Calculated properties

Q: What does DFT-PBEsol give for rhombohedral ordered Si0.5Ge0.3Sn0.2 (R3m)?
A: The mean atomic volume is 23 Å³ per atom.

In experiments on unstrained TiC (Fm-3m), the volume is 10.13 Å³/atom (diffraction).
Q: What does MEAM (force field) give for rock salt titanium carbide (ε_[111] = +1%, uniaxial)?
A: The mean atomic volume is 11 Å³ per atom.

Q: What does r2SCAN-L give for MgSe (R3m)?
A: The mean atomic volume is 26 Å³ per atom.

Experimentally, unstrained GaS (P63/mmc) has a volume of 21.57 Å³/atom (diffraction).
Task: estimate the optB88-vdW result for beta-gallium(II) sulfide (P63/mmc) (ε_[11-20] = +3%, uniaxial).
Answer: mean atomic volume 23 Å³ per atom